Computed values

TiGeO4 (Cmmm), +1% biaxial strain in the (100) plane by DFT-PBE => a-axis lattice constant 6.452 Å, lattice constant b 6.570 Å, length of lattice vector c 2.949 Å, mass per unit volume 4.901 g/cm³, average nearest-neighbor distance 1.941 Å, min. Ti–1NN distance 1.950 Å
Ti₃Nb₃Al₂C₄ (P3̄m1), +1% biaxial strain parallel to (0001) by DFT-r2SCAN => a-axis lattice constant 3.128 Å, length of lattice vector c 18.80 Å, mass per unit volume 5.466 g/cm³, average nearest-neighbor distance 2.276 Å, min. Al–1NN distance 2.887 Å, distance from aluminum to the furthest atom in its first coordination sphere 3.128 Å
GeTaVS6, sheet by DFT (LDA) => a-axis lattice constant 5.892 Å, average nearest-neighbor distance 2.360 Å, distance between the outermost atomic planes 2.741 Å, min. Ge–1NN distance 2.419 Å, distance from germanium to the furthest atom in its first coordination sphere 2.419 Å
rhombohedral indium(III) oxide, +3% biaxial strain parallel to (0001) by DFT-PBEsol => a-axis lattice constant 5.684 Å, length of lattice vector c 14.10 Å, mass per unit volume 7.011 g/cm³, average nearest-neighbor distance 2.164 Å, min. O–1NN distance 2.164 Å, distance from oxygen to the furthest atom in its first coordination sphere 2.285 Å; vs experiment: unstrained In2O3 (corundum type, R-3c): a = 5.49, c = 14.52 Å; unstrained In2O3 (hexagonal, R-3c): density 7.311 g/cm³
Ba3CoGaO6 (R-3c) by PBE+U => a-axis lattice constant 10.14 Å, length of lattice vector c 10.94 Å
KVSO₆ (P2₁2₁2₁) by DFT (LDA) => a-axis lattice constant 5.326 Å, lattice constant b 7.945 Å, length of lattice vector c 10.97 Å, mass per unit volume 3.121 g/cm³, average nearest-neighbor distance 1.659 Å, min. V–1NN distance 1.593 Å; vs experiment: a = 5.477, b = 8.263, c = 11.1 Å (powder, neutron and X-ray diffraction, on the paper's own axes)
Ca₄MnV₃O₁₃ (R3m) by PBE+U => a-axis lattice constant 7.156 Å, length of lattice vector c 17.25 Å
NaTmO₂ (I4₁/amd), -1.5% biaxial strain parallel to (001) by DFT-PBE => a-axis lattice constant 4.516 Å, length of lattice vector c 10.48 Å, mass per unit volume 6.959 g/cm³, average nearest-neighbor distance 2.281 Å, min. Tm–1NN distance 2.281 Å, distance from thulium to the furthest atom in its first coordination sphere 2.299 Å
trigonal selenium (P3₂21), +0.5% biaxial strain parallel to (0001) by PBE+D3(BJ) => a-axis lattice constant 4.082 Å, length of lattice vector c 5.119 Å, mass per unit volume 5.324 g/cm³, average nearest-neighbor distance 2.442 Å, min. Se–1NN distance 2.442 Å, distance from selenium to the furthest atom in its first coordination sphere 2.442 Å; vs experiment: unstrained Se (grey, P3121): density 4.82 g/cm³ (293 K); unstrained Se (trigonal chain structure, P3121): a = 4.368, c = 4.958 Å (x-ray diffraction)
CaCu5-type LaCo₅, -1.5% uniaxial strain parallel to [11̄00] by DFT-PBEsol => a-axis lattice constant 4.882 Å, length of lattice vector c 3.938 Å, mass per unit volume 8.756 g/cm³, average nearest-neighbor distance 2.485 Å, min. Co–1NN distance 2.398 Å, distance from cobalt to the furthest atom in its first coordination sphere 2.484 Å; vs experiment: unstrained LaCo5 (CaCu5 type, P6/mmm): density 8.05 g/cm³; unstrained LaCo5 (P6/mmm): a = 5.108, c = 3.95 Å (degassed, hydrogen removed)
Ba3ZrTi2O9 (Pmm2) by DFT-r2SCAN => a-axis lattice constant 4.077 Å, lattice constant b 12.10 Å, length of lattice vector c 4.159 Å, mass per unit volume 6.012 g/cm³, average nearest-neighbor distance 2.124 Å
LiRhSc2 (Fm-3m) by DFT-PBEsol => a-axis lattice constant 6.482 Å, mass per unit volume 4.872 g/cm³, average nearest-neighbor distance 2.807 Å